formula & symmetry & system & functional & remark & result & lab value \\
\hline
wurtzite AlN & No. 186 & - & PET-MAD-S 1.6 (machine-learned potential) & without LO-TO splitting & top zone-centre optical mode 733 1/cm & AlN (F-43m): highest zone-centre phonon = 646 cm⁻¹ (film, infrared spectroscopic ellipsometry) \\
LaAs & No. 194 & started as wurtzite & DFT (PBE) & - & mean atomic volume 36.2 A^3/atom & LaAs (Fm-3m): volume = 28.72 Å³/atom (diffraction) \\
ordered Ga$_{0.5}$In$_{0.5}$N & No. 156 & - & GW (G0W0 from PBE) & - & calculated bandgap energy 0.93 eV & Ga0.5In0.5N (alloy, wurtzite, P63mc): band gap = 1.75 eV (film, 295 K, optical absorption) \\
ordered Al$_{1.5}$Ga$_{0.5}$O$_{3}$ & No. 8 & +4.5% biaxial strain in the (010) plane, other dimensions held & r2SCAN meta-GGA & - & calculated bandgap energy 3.94 eV & Al1.5Ga0.5O3 (alloy, R-3c): band gap = 7.88 eV (film, XPS energy-loss onset) \\